Task: estimate the DFT-LDA result for trigonal TaVC (P3m1).
Answer: density of states within about 0.4 eV of the Fermi energy 0.533 states/eV per atom

Q: What does AM05 give for a neutral Nb antisite on the Al site (NbAl) (site 5 of 6) in orthorhombic TiTa2NbAl12 (Pmmm) (32-atom supercell)?
A: The density of states within about 0.4 eV of the Fermi energy is 0.314 states/eV per atom.

Q: What does WC give for hexagonal AuZn (P63/mmc) (remark: doubtful: the k-mesh, or the interpolation on it, may be too coarse)?
A: The density of states within about 0.4 eV of the Fermi energy is 0.274 states/eV per atom.

Task: estimate the r2SCAN meta-GGA result for a neutral vacancy on the Si sublattice (VSi) (site 1 of 3) in trigonal NbSi3C4 (P3m1) (32-atom supercell).
Answer: density of states within about 0.4 eV of the Fermi energy 0.282 states/eV per atom

Q: What does r2SCAN meta-GGA give for hexagonal Au2InGa2 (P63/mmc)?
A: The density of states within about 0.4 eV of the Fermi energy is 0.311 states/eV per atom.

Task: estimate the r2SCAN meta-GGA result for rhombohedral SrCu4As2 (R-3m).
Answer: density of states within about 0.4 eV of the Fermi energy 0.202 states/eV per atom

Q: What does SCAN give for a Se-for-Te substitution (SeTe) in cubic PtBiTe (P213) (substituted fraction x = 1/8)?
A: The density of states within about 0.4 eV of the Fermi energy is 0.437 states/eV per atom.

Task: estimate the r²SCAN+rVV10 result for CrN (I4/mmm) (remark: doubtful).
Answer: density of states within about 0.4 eV of the Fermi energy 0.099 states/eV per atom

Task: estimate the DFT-LDA result for Pd substituting for Ag (6-fold site) in Sr2Ag5Zn5 (P6mm) (6.67% Pd) (remark: doubtful).
Answer: density of states within about 0.4 eV of the Fermi energy 0.418 states/eV per atom

Q: What does WC give for a freestanding sheet of WTiTeSe3?
A: The density of states within about 0.4 eV of the Fermi energy is 0.588 states/eV per atom and the mixing energy relative to isostructural WTiTe4 and WTiSe4 sheets is -4.709 meV atom⁻¹.

Q: What does DFT (PBEsol) give for a freestanding sheet of Ge2TeSSe2?
A: The density of states within about 0.4 eV of the Fermi energy is 0.341 states/eV per atom.

Task: estimate the LAK result for HfSn3Se8 (P2/m).
Answer: density of states within about 0.4 eV of the Fermi energy 0.041 states/eV per atom

Q: What does DFT (PBEsol) give for orthorhombic Fe2CoPdNi4 (Pmmm)?
A: The density of states within about 0.4 eV of the Fermi energy is 0.815 states/eV per atom, the spin polarization near the Fermi level is -55.90 % and the largest on-site spin moment is 2.846 μ_B.

Task: estimate the revPBE result for rhombohedral dichromium tritelluride (R-3).
Answer: density of states within about 0.4 eV of the Fermi energy 0.336 states/eV per atom, spin polarization near the Fermi level 78.11 % and largest on-site spin moment 3.002 μ_B
In experiments on Cr2Te3 (P-31c), the ordered moment is 2.78 μB (for Cr, the largest of three Cr sites, by neutron scattering, on a single crystal).

Task: estimate the r2SCAN meta-GGA result for cubic gold (Fm-3m).
Answer: density of states within about 0.4 eV of the Fermi energy 0.289 states/eV per atom, shear modulus (VRH average) 18.70 GPa, E_VRH 53.94 GPa, elastic stiffness constant C11 170.0 GPa, elastic stiffness constant C12 147.7 GPa and elastic stiffness constant C44 26.50 GPa
In experiments on it, the shear modulus is 27.9 GPa (fcc), the Young's modulus is 82.7 GPa (fcc), the C11 is 192.44 GPa (single crystal, 296.5 K), the C12 is 157 GPa (fcc) and the C44 is 43.6 GPa (single crystal, 298 K).

Q: What does DFT (PBEsol) give for a Zr-for-Ti substitution (ZrTi) in tetragonal Ta3TiC4 (P4/mmm) (substituted fraction x = 1/4)?
A: The density of states within about 0.4 eV of the Fermi energy is 0.299 states/eV per atom.

Task: estimate the DFT-LDA result for a S-for-N substitution (SN) in orthorhombic Hf2Mo2CN (Cmmm) (substituted fraction x = 1/4).
Answer: density of states within about 0.4 eV of the Fermi energy 0.622 states/eV per atom

Q: What does r2SCAN meta-GGA give for hexagonal ThCo2 (P6/mmm)?
A: The density of states within about 0.4 eV of the Fermi energy is 1.349 states/eV per atom.

Q: What does DFT (PBEsol) give for NbHf2VO8 (C222) (remark: doubtful)?
A: The density of states within about 0.4 eV of the Fermi energy is 0.300 states/eV per atom and the spin polarization near the Fermi level is 94.05 %.

Q: What does TPSS give for WC-type niobium(III) nitride (+0.75% biaxial strain in the (0001) plane)?
A: The density of states within about 0.4 eV of the Fermi energy is 0.115 states/eV per atom.

Task: estimate the DFT (PBE) result for ullmannite-type PdSbS.
Answer: density of states within about 0.4 eV of the Fermi energy 0.392 states/eV per atom

Q: What does DFT-LDA give for a neutral vacancy on the Ge sublattice (VGe) (site 2 of 7) in monoclinic Sn3Ge7 (Cm) (30-atom supercell)?
A: The density of states within about 0.4 eV of the Fermi energy is 0.246 states/eV per atom.

Q: What does PBE+D3 give for tetragonal AgCuSn (I4/mmm)?
A: The density of states within about 0.4 eV of the Fermi energy is 0.329 states/eV per atom.

Q: What does r²SCAN+SOC give for monoclinic Au5CuSn6 (C2/m)?
A: The density of states within about 0.4 eV of the Fermi energy is 0.365 states/eV per atom.